First-principles data

Crystal  Symmetry  System  experimental value  Method  Remark  Result
Li2NbO6Ta  R-3  -  -  PBEsol  -  theoretical E_g 2.77 eV
2H-CuGaO2  P63/mmc  -  -  WC  doubtful  m_h* (harmonic average over directions) 3.455 m0
CaCl2-type CaBr2  Pnnm  -2.4% biaxial strain in the (100) plane  -  PBEsol  without LO-TO splitting  top zone-centre optical mode 226 cm⁻¹
Eu3GeO5  R3m  -  -  PBE+U  -  largest atomic spin magnetic moment 6.730 Bohr magnetons
Nb2Pd3S8  Pbam  -  -  PBEsol  -  effective mass of electrons 0.57 m0
strontium disilicide (SrSi2)  R-3m  lattice parameters set to CaSi2 values  -  PBEsol  -  D(E) averaged from about 0.2 eV below to about 0.2 eV above E_F 0.237 states/eV per atom; average Fermi velocity 4.593 10⁵ m/s
Ca6PSbCl6  P4/mmm  -  -  LDA  doubtful: it includes the strain energy of another functional's geometry  heat of formation -2.09 eV per atom
Hf2N4TiZr  P2/m  -  -  PBEsol  -  heat of formation -1.95 eV per atom
InN2Sc  P-3m1  -  -  PBEsol  -  average volume per atom 11.8 A^3/atom
Mn3P2Pt3Sb  P-6  -  -  PBE  -  average volume per atom 16.0 A^3/atom
AuGeMg2  F-43m  -  -  rSCAN  -  heat of formation -0.05 eV per atom
spinel trihafnium tetranitride  -  -  Hf3N4 (I-43d): volume = 10.75 Å³/atom (diffraction)  PBE  -  average volume per atom 13.4 A^3/atom
cobalt metal (Co)  Fm-3m  -  C12 = 160 GPa (298 K), C44 = 92 GPa (298 K); Co (cubic close-packed (fcc), nanocrystalline, Fm-3m): ordered moment = 1.8 μB (film, 21.6 nm, for Co, 300 K, SQUID magnetometry)  PBE  -  C12 185.4 GPa; C44 143.9 GPa; largest atomic spin magnetic moment 1.682 Bohr magnetons
Ga2S5Zn2  P-3m1  -  -  PBE+D3(BJ)  -  heat of formation -0.64 eV per atom
lead dichloride (PbCl2)  Fm-3m  uniaxial strain ε = -1.5% along [110]  -  MACE-MPA-0 (machine-learned potential)  -  E(ε) − E(0) 0.477 meV atom⁻¹; axial stress under uniaxial loading (tensile positive) -0.346 GPa
O3PbRb2  Cmcm  -  -  PBEsol  doubtful  m_h* (harmonic average over directions) 2.222 m0
ZrVN2  Pmmn  -  -  PBE  -  D(E) averaged from about 0.2 eV below to about 0.2 eV above E_F 0.523 states/eV per atom
BiSbTe3  -  two-dimensional (2D) nanosheet  -  PBEsol  -  conduction band minimum below the vacuum level 4.39 eV
Sb2SSeTe  R3m  +1.5% biaxial strain in the (0001) plane, other dimensions held  -  PBE+D3(BJ)  -  average nearest-neighbor distance 2.874 Å; shortest S nearest-neighbour distance 2.729 Å; distance from sulfur to the furthest atom in its first coordination sphere 2.729 Å
In8PAs7  R3  +0.75% uniaxial strain along [1-100]  -  PBE  -  strain averaged over the two transverse directions -0.213 %
SeTe5Zn6  P3m1  uniaxial strain ε = +1% along [1-100]  -  PBEsol  -  effective mass of electrons 0.11 m0
wurtzite indium monophosphide  P63mc  -  InP (F-43m): volume = 25.27 Å³/atom (diffraction)  PBE  -  average volume per atom 26.5 A^3/atom
GeO4Si  I-4  -1% equibiaxial strain in (001)  -  WC  -  E(ε) − E(0) 0.347 meV atom⁻¹; ⟨σ_∥⟩ (tension positive) -0.332 GPa
ReSeTe  R3m  -  -  rev-vdW-DF2  -  average volume per atom 22.4 A^3/atom
Li2MgSnY2  P-6m2  -  -  PET-OMat-S (machine-learned potential)  -  average volume per atom 24.4 A^3/atom
ferroelectric lithium metaniobate  R3c  -3% axial strain along [1-100] at fixed cross-section  unstrained LiNbO3 (R3c): electronic permittivity = 4.5 (single crystal, at 1060 nm, square of refractive index at 1.06 um), refractive index = 2.31 (average)  r2SCAN  -  lowest optical phonon frequency at Γ (imaginary shown as negative) 162.1 cm⁻¹; direction-averaged optical dielectric constant 4.954; mean long-wavelength refractive index 2.226
P4Si3  P31c  -  -  PET-MAD-S 1.6 (machine-learned potential)  -  heat of formation -0.04 eV per atom
Pd3Ag3Sn2  Pmm2  +2.25% shear strain between [010] and [100]  -  PBEsol  -  D(E) averaged from about 0.2 eV below to about 0.2 eV above E_F 0.418 states/eV per atom
SiO2  C2  -  SiO2 (P3221): volume = 12.56 Å³/atom (diffraction)  PBEsol  -  average volume per atom 17.2 A^3/atom
CdS2Zn  R3m  -2.4% axial strain along [0001] at fixed cross-section  -  TPSS  -  theoretical minimum direct band gap 1.619 eV
Nb2O5  Pbam  +1.5% biaxial strain in the (010) plane  Nb2O5 (α): electron mass = 4 m_e (oxygen-deficient, n-type, Seebeck effect)  LDA  -  effective mass of electrons 0.93 m0
Hf2Si4TiZr  Pm  -  -  revPBE  -  D(E) averaged from about 0.2 eV below to about 0.2 eV above E_F 0.261 states/eV per atom